DFT results

27R-SiC, -0.5% biaxial strain in the (0001) plane by GGA-PBEsol => electron effective mass 0.39 electron masses; vs observed: unstrained SiC (alpha, wurtzite, P63mc): electron mass = 0.6 m_e (300 K)
Ga4AlNSb4 (space group Cm, monoclinic) by GGA-PBE => density of states within about 0.2 eV of the Fermi level 0.095 states/eV per atom
ZnCdGaAl3O8 (space group R3m, rhombohedral), -1.5% biaxial strain in the (0001) plane by MACE-MPA-0 (machine-learned potential) => lowest optical phonon at the zone centre (negative if imaginary) 147.7 cm⁻¹
Pb2InVO6 (space group Pmm2, orthorhombic), -1% biaxial strain in the (001) plane by rev-vdW-DF2 => longest distance from O to its first shell of neighbours 2.346 Å, strain normal to the (001) plane 1.417 %
SrAl2ZrO6 (space group R32, rhombohedral), at 16 GPa by GW (G0W0 from PBE) => calculated smallest direct gap 5.542 eV
B1 CaSe, at 0.5 GPa by GGA-PBE => hole mass (harmonic mean over directions) 0.401 m_e
WPtSi (space group Amm2, orthorhombic) by revPBE (remark: doubtful: it includes the strain energy of another functional's geometry) => formation energy 0.05 eV per atom
ScAlO3 (space group R3c, rhombohedral), +1.6% biaxial strain in the (0001) plane, other dimensions held by GGA-PBEsol => energy relative to the unstrained cell 8.153 meV/atom, mean in-plane stress, positive in tension 8.341 GPa
Mo3VS8 (space group Pmm2), +1% biaxial strain in the (010) plane by PBE+D3(BJ) => density of states within about 0.4 eV of the Fermi level 0.240 states/eV per atom, energy relative to the unstrained cell 2.876 meV/atom, mean in-plane stress, positive in tension 2.632 GPa
ZrTi2N2O (space group I4mm, tetragonal), +0.5% biaxial strain in the (100) plane by r²SCAN => volume 10.6 Å³ per atom
YAlO3 (space group I4/mcm) by GGA-PBEsol => calculated smallest direct gap 3.602 eV
RbH (space group Fm-3m, cubic), on the lattice of KH by GGA-PBEsol => hole mass (harmonic mean over directions) 0.643 m_e
Co2FeAl (space group Cmcm, orthorhombic) by SCAN => density of states within about 0.4 eV of the Fermi level 0.266 states/eV per atom, spin polarisation near the Fermi level 55.87 %, largest spin moment on one atom 2.882 μB; vs observed: CoFe0.5Al0.5 (Pm-3m): ordered moment = 2.68 μB (film, 10 nm, for Fe, 300 K, XMCD sum rules)
LiBiSe2 (space group P4mm, tetragonal) by DFT-LDA (remark: doubtful: the gap is so narrow that the bands may be inverted) => electron effective mass 0.14 electron masses
SnO (space group Fm-3m, cubic) by DFT-LDA => highest zone-centre vibration of the computed cell 324.6 cm⁻¹
GeSc2Te4, isolated sheet, +2.4% uniaxial strain along a shortest lattice vector by WC => ionization energy 5.30 eV